Calculated properties

r2SCAN+rVV10 run on Cd2HgF6 (P-6, #174), (10-11) surface finished: E_surf = 0.78 J m⁻²
r2SCAN run on BiAsO3 (I41md, #109) finished: enthalpy of formation = -1.28 eV/atom
r2SCAN run on Al7ScO12 (Pc, #7), (120) surface finished: E_surf = 1.79 J m⁻²
r2SCAN+rVV10 run on VAgCs2S4 (Fddd, #70) finished: volume per atom = 29.8 Å3/atom; vs measured: volume = 30.87 Å³/atom (diffraction)
r2SCAN+rVV10 run on Cs2ScHfO3N (P21/m) finished: volume per atom = 19.1 Å3/atom
r2SCAN run on FeMnSb (F-43m, #216), elements: metals finished: lowest formation energy of an A_B + B_A antisite defect pair = 0.47 eV
HSE06 run on SnBaSi5N8 (Cm, #8) finished: computed band gap = 4.60 eV
rev-vdW-DF2 run on Hf2Te (P4/nmm, #129) finished: computed band gap = 0.00 eV
r2SCAN run on monoclinic WCaSr2O6, (010) surface (remark: perhaps lowered by a distortion) finished: E_surf = 1.12 J m⁻²
r2SCAN run on Ir3Ce4 (I-43d, #220) (remark: the magnetic order is undecided) finished: net spin moment = 0.44 Bohr magnetons per atom
r2SCAN run on Hf2Al2MgY2CaO12 (I-42d, #122) finished: shear modulus μ = 81 GPa, Young's modulus = 205 GPa
HSE06, as a correction to r2SCAN+rVV10 run on ZnYTlS3 (Cmcm, #63), (010) surface finished: EA (HSE06) = 1.87 eV
GW (G₀W₀@r2SCAN) run on BiKO3 (R-3, #148), start: r²SCAN finished: computed band gap = 3.15 eV; vs measured: BiKO3 (phase not stated): band gap = 2.04 eV
the study of a defect (r2SCAN, along one configuration coordinate) run on CuLi3S2 (P42/mcm, #132), point defect Ni_{Cu} finished: HR factor of the defect = 15.9, RT width of the acceptor PL band = 0.42 eV
r2SCAN run on Ni8Fe7Si8 (F-43m, #216), elements: metals finished: lowest formation energy of an A_B + B_A antisite defect pair = 0.06 eV
r2SCAN run on Cs12Ag5BiAuTa5Te20Se4 (F222) finished: net spin moment = 0.00 Bohr magnetons per atom
HSE06 run on MoGd15O24 (R-3, #148) finished: enthalpy of formation = -3.43 eV/atom
RPBE run on CoTiGe (Pnma, #62), (210) surface, slab: large finished: DFT-RPBE adsorption energy E_ads of N = -0.75 eV
r2SCAN, with faces that a learned potential relaxed and DFT didn't run on BaBiO3 (P21/c) finished: 5 nm particle formation energy from slabs optimized with a machine learning potential rather than DFT = -1.838 eV/atom
PBEsol run on AlRe3ZrSc (P63mc, #186), (10-11) surface finished: E_surf = 2.82 J m⁻²
r2SCAN run on NaKGe2O3 (R32, #155) finished: hydrogenic acceptor binding energy = 67.4 meV, a_B* of a hydrogen-like acceptor = 10.5 Å, donor level depth E_C − E_D (hydrogenic model) = 80.4 meV, a_B* of a hydrogen-like donor = 9.0 Å, total (electronic + ionic) dielectric constant ε_0 for screening of a point charge = 10.2
the study of doping limits (r2SCAN, against HSE06's band edges) run on Hf3Sn7O20 (Cmmm) finished: p-type pinning energy relative to the VBM = 0.63 eV, n-type pinning energy below the CBM = -1.04 eV
r2SCAN+U run on PbMn3P3O12 (Imma, #74) finished: ρ_calc = 4.56 g/cm3, formation energy with respect to competing phases = -17 meV atom⁻¹
r2SCAN+rVV10 run on PrRb2Te2I (P-3m1, #164) finished: enthalpy of formation = -1.67 eV/atom